Formula  Space group  System  measured  Method  Remark  Vacuum work function [eV]
K₂RhF₆ (potassium hexafluororhodate(IV))  -  slab model of the (101̄0) surface, slab thickness of about 10 Å  -  AM05  -  5.06
delta′-NbN  P63/mmc  (10-10) surface, 7.7 Å film  NbN (phase not stated): work function 3.92 eV  r2SCAN  -  3.64
TiMoN₂(101̄0) surface  No. 164  9.9 Å thick  -  PBEsol  -  4.27
PtNi₂(101̄1) surface  No. 164  4.3 Å thick  -  PBEsol  -  5.25
YIn₂N₃(101̄0) surface  No. 164  11.8 Å thick  -  PBE  -  4.82
Mn3S2Se  Immm  (010) surface, 4.9 Å film  -  LDA  -  4.67
AuCu₂Sn(1 1 0) surface  No. 63  10.0 Å thick  -  PBEsol  -  4.49
WMo  Cmmm  (010) surface, 8.9 Å film  -  vdW-DF  -  4.41
FeB-type hafnium monosilicide(1 0 0) surface  -  6.9 Å thick  -  r2SCAN+rVV10  -  2.91
Mn₂CoNiP₂(0 1 0) surface  No. 11  5.1 Å thick  -  PBEsol  -  4.67
Ca₂N (calcium subnitride)  No. 166  (101̄1) surface, 9.1 Å thick  Ca2N (R-3m): work function 2.6 eV (photoemission)  r2SCAN+D3(BJ)  -  2.38
W₂MoSi₆(0 0 1) surface  No. 21  13.2 Å thick  -  PBE  -  4.29
TiB  Pnma  (001) surface, 4.5 Å film  -  rev-vdW-DF2  -  4.04
Rh (metallic rhodium)  -  slab model of the (311) surface, thickness of about 11 Å, with substitution of the outermost Rh by Co  -  PBE  -  4.49
TiSn2Se6  C2/m  sheet, 2 layers  -  LDA  -  5.90
InGaS2  -  Ge substituting for Ga in a sheet, 25% Ge  -  WC  doubtful  4.96
CoCu(101̄0) surface  No. 164  6.5 Å thick  -  PBEsol  -  4.83
NbAs2  C2/m  (100) surface, 8.1 Å film  -  PBE  -  4.54
TaNbSe₈(1 0 0) surface  No. 89  17.7 Å thick  -  PBE  -  5.32
InAg₃(1 0 0) surface  No. 139  4.2 Å thick  -  optB88-vdW  -  4.18
WMoC(1 0 0) surface  No. 119  8.6 Å thick  -  r2SCAN  -  4.32
fcc copper(0 0 1) surface  -  21.7 Å thick  work function 4.6 eV (single crystal, (001) face)  PBE  -  4.47
δ-hafnium mononitride(1 1 0) surface  -  8.0 Å thick  HfN (Fm-3m): work function 3.7 eV  PBE  -  3.73
TiNiSi₂(1 0 0) surface  No. 31  3.8 Å thick  -  LDA  -  4.69
SiC2  P-3m1  (10-11) surface, 11.9 Å film  -  r2SCAN  -  4.53
TiSnS₂Se₂  No. 8  ultrathin sheet, 1-layer-thick film  -  r2SCAN+D3(BJ)  doubtful  5.96
In  Im-3m  (001) surface, 7.6 Å film  In (tetragonal, I4/mmm): work function 4.12 eV  revPBE  -  3.78
MoSi2  -  (100) film, about 8 Å thick, with Nb for the outermost Mo  -  PBE  doubtful  4.62
VReSi4  C2/m  (100) surface, 3.9 Å film  -  PBEsol  -  4.55
NaFeAs (sodium iron arsenide)  No. 129  (1 0 0) surface, 9.8 Å thick  NaFeAs (P4/nmm): work function 2.45 eV (on the (001) face, by laser photoemission, on a cleaved crystal)  r2SCAN  doubtful  3.31
WGeSi  -  slab model of the (010) surface, ~8 Å thick ({001} of the parent tetragonal lattice), outermost Ge replaced by Ta  -  r2SCAN  -  3.50
HfTaN₂(112̄0) surface  No. 187  7.6 Å thick  -  PBE  -  4.10